According to DFT (LDA), GaAl3N4 (P3m1) (-0.75% uniaxial strain along [0001]) has a calculated electronic band gap of 3.49 eV. In the lab, Al0.75Ga0.25N (alloy, wurtzite, P63mc) shows a band gap of 5.25 eV (film, 300 K, deep-UV photoluminescence).
According to DFT (PBEsol), Hg3Ag (Cmmm, #65) has a bulk elastic modulus of 64 GPa.
At the r2SCAN+D3(BJ) level, Sc4Se3SCl4 (Fmm2, #42) shows a Γ-point frequency of the computational cell's topmost phonon branch of 330.4 cm⁻¹ and an energy relative to the composition-weighted average of ScSCl and ScSeCl in their Pmmn forms of 3.582 meV per atom.
At the BLYP level, tricopper arsenide (Pm-3m, #221) shows a Γ-point frequency of the computational cell's topmost phonon branch of 317.9 cm⁻¹.
At the DFT (r2SCAN) level, Mg4ZnCdO6 (C2/m, #12) shows a formation energy from the elements of -2.40 eV per atom.
At the PBEsol0 level, MoSbF6 (R-3, #148) (remark: doubtful: it relaxed to a cell whose proportions differ from the given one's by over 8%) shows a maximum local spin moment of 1.982 Bohr magnetons.
At the r2SCAN+D3(BJ) level, MgCdZn2O4 (I-4m2, #119) shows a calculated electronic band gap of 0.88 eV.
At the hybrid DFT (HSE06) level, Ag3SbTe4 (I-42m, #121) shows an average volume per atom of 33.5 Å3/atom.
According to hybrid DFT (HSE06), BeZnSe2 (Pmn21, #31) has a calculated electronic band gap of 3.38 eV.
According to SCAN+rVV10, LiCo2GaSe4 (I-42m, #121) has a magnetic moment per atom of 0.00 Bohr magnetons per atom.
According to PET-OMat-S (machine-learned potential), K2MnCl4Br2 (I4/mmm, #139) has a formation energy from the elements of -1.50 eV per atom.
At the hybrid DFT (HSE06) level, Ag3As11 (Cm, #8) ((001) plane strained biaxially by +1%) shows a unit-cell edge length a of 14.35 Å, a length of lattice vector b of 8.243 Å, a c lattice constant of 7.031 Å, a volumetric mass density of 5.321 g/cm^3, an avg. NN distance r_NN of 2.474 Å and a minimum first-shell distance around Ag of 2.622 Å.
At the DFT (PBEsol) level, KNaHgTe2 (I-4m2) shows a min. optical phonon freq. at Γ (imag. as negative) of 54.94 cm⁻¹.
According to DFT (r2SCAN), B4 magnesium selenide ((0001) plane strained biaxially by +1%) has a low-frequency dielectric constant of 6.8.
At the PET-OMat-S (machine-learned potential) level, rubidium carbodiimide (C2/m, #12) shows a min. optical phonon freq. at Γ (imag. as negative) of 64.71 cm⁻¹.
At the DFT (PBEsol) level, D03 Cu3Al (ε_[001] = +1%, uniaxial) (remark: doubtful: the k-mesh, or the interpolation on it, may be too coarse) shows a strain-induced change in total energy of 0.419 meV per atom and a stress along the uniaxial loading direction (positive for tension) of 0.644 GPa.
According to WC, Cs2SrH4 (I4/mmm, #139) (remark: without LO-TO splitting) has a maximum zone-center phonon frequency (no LO-TO splitting) of 1104 cm⁻¹.
At the AM05 level, In2SbBi (I-42d) shows a formation energy from the elements of -0.03 eV per atom.
At the hybrid DFT (HSE06) level, Y5Mg (P-6m2, #187) shows a C33 of 68.44 GPa, a C44 of 17.23 GPa, a polycrystalline Poisson's ratio ν (Hill average) of 0.317, a longitudinal sound speed in the polycrystalline material of 3.850 km/s, a polycrystalline transverse sound velocity of 1.993 km/s and a Debye temperature from elastic constants of 207.7 K.
At the DFT (PBEsol) level, KGaGeSeS3 (P1) shows a one-third of the trace of the high-frequency dielectric tensor of 5.223 and a polarization-averaged long-wavelength refractive index of 2.285.
According to DFT (PBEsol), ZnScS2 (R-3m, #166) has a calculated electronic band gap of 0.00 eV.
At the HSE12 level, Ti3Mo3RhCu (R3) shows a D(E) averaged from about 0.2 eV below to about 0.2 eV above E_F of 0.468 states/eV per atom.
At the DFT (r2SCAN) level, TiPdGe (P-62m, #189) (+3.6% biaxial strain parallel to (0001), zero out-of-plane strain) shows an avg. NN distance r_NN of 2.629 Å, a minimum first-shell distance around Ge of 2.546 Å and a distance from germanium to the furthest atom in its first coordination sphere of 2.790 Å.
At the hybrid DFT (HSE06) level, zinc metavanadate (C2, #5) ((100) plane strained biaxially by +1.5%) shows a calculated electronic band gap of 4.08 eV. When unstrained ZnV2O6 (C2/m) is measured, the band gap is 2.09 eV (powder, diffuse reflectance).
According to DFT (r2SCAN), Zr3SiC (Pm-3m, #221) has an average volume per atom of 17.8 Å3/atom.
At the r2SCAN-L level, Ta4Al (I4/m, #87) shows a formation energy from the elements of -0.07 eV per atom. Measurements on Ta4Al (phase not stated) find a formation enthalpy of -43.5 kJ/mol (298 K, Knudsen effusion mass spectrometry).
According to rVV10, TaPtS3Se (P3m1, #156) has a min. optical phonon freq. at Γ (imag. as negative) of 12.64 cm⁻¹.
According to DFT (PBEsol), Sc2In2AlN5 (R3m) (on the lattice of Sc2Ga2AlN5) has a min. optical phonon freq. at Γ (imag. as negative) of 108.2 cm⁻¹, a one-third of the trace of the high-frequency dielectric tensor of 8.012, a polarization-averaged long-wavelength refractive index of 2.831 and a refractive index difference n_e − n_o of -0.070.
According to PET-OMat-S+D3(BJ) (machine-learned potential), rhombohedral bismuth(III) telluride (uniaxial strain ∥ [1-100]: -3.6%, transverse dimensions constant) has a min. optical phonon freq. at Γ (imag. as negative) of 37.65 cm⁻¹.
According to DFT (LDA), Ti3ReNi2 (P4/mmm, #123) has a formation energy from the elements of -0.43 eV per atom.
At the AK13 level, ZrSb2O6F2 (P-3m1, #164) shows a one-third of the trace of the high-frequency dielectric tensor of 3.325, a polarization-averaged long-wavelength refractive index of 1.823 and a refractive index difference n_e − n_o of -0.262.
According to hybrid DFT (HSE06), LaIrGe2Sn (I4mm, #107) has a bulk elastic modulus of 108 GPa.